formula  symmetry  system  functional  remark  result  measured
KLaRuO4  No. 107  (001) in-plane biaxial strain of +4.5%  DFT-r2SCAN  -  volume 14.4 Å³/atom  -
NiBr2  -  sheet  DFT-PBEsol  -  ionization energy 5.75 eV  -
Ca2Mn7F18  No. 2  -  PBE+U  -  net moment 0.18 μB/atom  -
ZrTiSi4  F222  +1.6% biaxial strain in the (010) plane, other dimensions held  DFT-PBE  -  calculated band gap 0.00 eV  -
t-ZrO2  -  under biaxial strain of +2.4% in the (001) plane, other dimensions fixed  DFT-PBEsol  -  lowest optical phonon at the zone centre (negative if imaginary) 25.01 cm⁻¹  -
Pb4CCl4  No. 139  -  DFT-PBE  doubtful  density of states within about 0.2 eV of the Fermi level 0.271 states/eV per atom  -
PbZnSe2  No. 166  -  DFT-PBEsol  doubtful  density of states within about 0.2 eV of the Fermi level 0.053 states/eV per atom  -
GeYSbS4  No. 119  -  PET-MAD-S 1.6 (machine-learned potential)  without LO-TO splitting  top optical phonon 257 cm-1  -
PtCu4  Immm  +2.4% biaxial strain in the (001) plane  DFT-PBEsol  -  volume 12.5 Å³/atom  -
Tl2SnCl6  Fm-3m  -3.6% biaxial strain in the (001) plane  MACE-MPA-0 (machine-learned potential)  -  energy relative to the unstrained cell 4.599 meV/atom; mean in-plane stress, positive in tension -0.808 GPa  -
bct Sn  No. 139  (110) in-plane biaxial strain of -2.4%  PET-OMat-S (machine-learned potential)  -  energy relative to the unstrained cell 3.564 meV/atom; mean in-plane stress, positive in tension -0.828 GPa  -
Th2Sn3Bi3  R-3m  -1.5% uniaxial strain along [0001]  PET-OMat-S (machine-learned potential)  -  energy relative to the unstrained cell 1.642 meV/atom; uniaxial stress, positive in tension -1.193 GPa  -
Co4SiGe3  R3  -  PET-OMat-S (machine-learned potential)  -  lowest optical phonon at the zone centre (negative if imaginary) 140.8 cm⁻¹  -
zinc-blende ZnS  -  -  DFT-PBE  -  volume 20.5 Å³/atom  volume 19.84 Å³/atom (diffraction)
rock-salt SiC  -  -  DFT-PBE  -  density of states within about 0.2 eV of the Fermi level 0.159 states/eV per atom; mean Fermi velocity 5.020 10⁵ m/s; shear modulus (Hill average) 197.6 GPa; Young's modulus (Hill average) 467.4 GPa; energy relative to the R-3m structure 416.4 meV/atom; Poisson's ratio (Hill average) 0.183  SiC (6H, P63mc): Poisson's ratio 0.17; SiC (phase not stated): shear modulus 181 GPa (ceramic, 99.99% pure), Young's modulus 450 GPa (approximate)
L12 Pt3Ga  -  -  DFT-PBEsol  without LO-TO splitting  top optical phonon 198 cm-1  -
SnSrTi2O6  No. 225  -  MACE-MPA-0 (machine-learned potential)  -  bulk modulus 183 GPa  -
TiMo  No. 65  uniaxial strain ε = -1.6% along [010]  DFT-PBE  without LO-TO splitting  top optical phonon 230 cm-1  -
Pb2Si6C7Ge  No. 156  constrained to the Sn2Si6C7Ge lattice  optB88-vdW  -  density of states within about 0.4 eV of the Fermi level 0.147 states/eV per atom  -
ordered Ga0.5Al0.5N  No. 156  -  DFT-PBE  -  mean electron mass 0.25 m_e  -
ordered AlP0.875As0.125  No. 25  uniaxial strain ε = +2% along [010]  DFT-PBE  -  mean electron mass 0.34 m_e  -
PdNiSi  No. 216  -  DFT (LDA)  -  energy of formation -0.22 eV/atom  -
Nb5MoN6  No. 38  uniaxial strain ε = +2% along [010]  DFT-r2SCAN  -  density of states within about 0.4 eV of the Fermi level 0.200 states/eV per atom  -
ordered W0.5Mo0.5S0.75Te1.25  No. 6  (001) in-plane biaxial strain of -1.2%  optB88-vdW  -  calculated smallest direct gap 0.412 eV  -